DFT (LDA) run on SiO2 in Cc, (010) surface, 13.2 Å film finished: E_vac − E_CBM = 5.2 eV [observed: SiO2 (amorphous): electron affinity 0.9 eV (300 K, approximate)]
DFT-PBE run on YGa3 in P63/mmc, (0001) surface, 6.8 Å film (remark: doubtful) finished: density of states N(E) averaged over approximately E_F ± 0.2 eV = 0.417 states/eV per atom
DFT-PBE run on Cl2Fe in R-3m, no. 166, nanosheet, 1 layer thick finished: density of states N(E) averaged over approximately E_F ± 0.2 eV = 0.754 states/eV per atom, electron spin polarization in an energy window around E_F = -100 %, maximum atom-resolved spin moment = 3.534 μB
HSE06@PBE run on Cs2PtI6 in Fm-3m, (111) surface, 6.5 Å film finished: calculated band gap = 1.8 eV [observed: bulk Cs2PtI6 (Fm-3m): optical gap 1.3 eV (powder, UV-vis-NIR with integrating sphere)]
DFT-PBEsol run on BiNaO3 in R-3c, no. 167 finished: hole effective mass (harmonic mean over directions) = 8.596 m_0, modulus of rigidity (Hill average) = 45.85 GPa, Hill-averaged Young's modulus = 119.9 GPa, c11 = 195.8 GPa, c12 = 71.54 GPa, c13 = 64.38 GPa
DFT-r2SCAN run on β-As2BaZn2 in I4/mmm, no. 139 finished: density of states N(E) averaged over approximately E_F ± 0.4 eV = 0.031 states/eV per atom
PBE+D3(BJ) run on HgSeSnTe in R3m, no. 160 finished: ΔE_f = -0.1 eV/atom
AM05 run on Cs8Mg4Sb3AsI4 in P1 (remark: doubtful) finished: hole effective mass (harmonic mean over directions) = 1.344 m_0
DFT-PBE run on Cr2N2NbW (100) in P4/nmm, no. 129, film thickness 7.5 Å (remark: doubtful) finished: mean nearest-neighbour distance = 2.001 Å, distance between the top and bottom atomic planes of the slab = 6.463 Å, shortest interatomic distance d_min = 1.851 Å
DFT-r2SCAN run on NiPb4Rh in I422, no. 97 finished: average volume per atom = 22 Å³ per atom
DFT-PBEsol run on Y2ScGaN4 in R3m finished: ΔE_f = -1.4 eV/atom
MACE-MPA-0 (machine-learned potential) run on CoFe2Rh in Cmcm, no. 63 finished: average volume per atom = 13 Å³ per atom
DFT-PBEsol run on FeNbO6Pb2 in Pmm2, no. 25 (remark: not the ground state) finished: unit cell dimension a = 3.929 Å, unit-cell edge length b = 8.068 Å, c = 4.052 Å
revPBE run on HfN3Ti2 in I4/mmm, no. 139, hafnium-site niobium (NbHf), 1 out of 5 finished: density of states N(E) averaged over approximately E_F ± 0.4 eV = 0.396 states/eV per atom
r2SCAN+D3(BJ) run on In2SeS in R3m, sheet, 3 layers (remark: doubtful) finished: hole effective mass (harmonic mean over directions) = 2.000 m_0
DFT-PBEsol run on C2SiTi in P3m1, no. 156, titanium-site vanadium, 1 out of 9 (remark: doubtful) finished: substitution energy E_sub = 0.9 eV
PBE+D3(BJ) run on MgO6Sn5 in Pmm2, no. 25 finished: calculated E_g^dir = 1.564 eV
DFT-PBEsol run on L12 FePd3 (111), film thickness 6.6 Å finished: workfunction = 5.2 eV
DFT-PBE run on ordered Ge0.5Si0.5O2 in Cmmm, no. 65 finished: unit cell dimension a = 6.126 Å, unit-cell edge length b = 6.201 Å, c = 2.801 Å
HSE03 run on Al6As4PSb in Cm, no. 8 (remark: doubtful: it includes the strain energy of another functional's geometry) finished: enthalpy of mixing ΔH_mix from the Imm2 end members Al3PAs2 and Al3SbAs2 = 9.802 meV atom⁻¹
PBE0@PBE run on rock salt SrTe in Fm-3m, no. 225 finished: calculated band gap = 3.1 eV [observed: smallest direct gap 3.6 eV (optical spectroscopy)]
DFT (LDA) run on LaScNb2O8 in C2 finished: unit cell dimension a = 6.910 Å, unit-cell edge length b = 10.79 Å, c = 5.009 Å, mass per unit volume = 5.821 g/cm3, mean nearest-neighbour distance = 1.947 Å, β angle of the conventional unit cell = 130.5 deg
DFT-r2SCAN run on OTi2Zr in Cmmm, no. 65 finished: density of states N(E) averaged over approximately E_F ± 0.2 eV = 0.574 states/eV per atom, average band velocity magnitude at E_F = 3.130 10⁵ m/s
AM05 run on Co4MoSi4V3 in P-43m, no. 215 (remark: doubtful: it includes the strain energy of another functional's geometry) finished: enthalpy of mixing ΔH_mix from the F-43m end members VCoSi and MoCoSi = -11.04 meV atom⁻¹
PET-OMat-S (machine-learned potential) run on ordered PbTe0.25S0.75 in Pm-3m, no. 221 finished: average volume per atom = 29 Å³ per atom
HSEsol run on cubic Br3CsSn in Pm-3m, no. 221 finished: calculated band gap = 1.0 eV
DFT-PBE run on hexagonal CsMgCl3 in P63/mmc, (11-20) surface, 14.9 Å film finished: E_vac − E_CBM = 2.1 eV
DFT-PBEsol run on ordered Ta0.5Nb0.5C (11-20) in P-6m2, no. 187, film thickness 7.4 Å finished: mean nearest-neighbour distance = 2.072 Å, distance between the top and bottom atomic planes of the slab = 5.977 Å, shortest interatomic distance d_min = 2.014 Å
GFN1-xTB (tight binding) run on MoSSe in P-3m1, no. 164, sulfur-site arsenic (AsS) (site 1 of 2), 1 out of 12 (remark: doubtful: it relaxed to a cell whose proportions differ from the given one's by over 8%) finished: calculated largest energy gap near the Fermi level = 0.285 eV, calculated highest occupied to lowest unoccupied eigenvalue gap = 0.000 eV [observed: MoSSe (P3m1): band gap 1.96 eV (film, 1 layer, 13 K, scanning tunnelling spectroscopy)]
DFT-PBE run on As2Se3, neutral selenium vacancy (VSe) (site 1 of 3) in a sheet, 30-atom host supercell (remark: doubtful) finished: VBM depth below vacuum = 5.3 eV
PET-OMAD-S (machine-learned potential) run on TaV (100) in Cmmm, no. 65, film thickness 4.8 Å finished: E_surf = 2.6 J m-2
DFT-PBEsol run on Ag6InSn in P4/mmm, Sb substituting for Sn, under +3% of biaxial strain in the (001) plane, 1 in 4 (remark: doubtful: it includes the strain energy of another functional's geometry) finished: substitution energy E_sub = 0.2 eV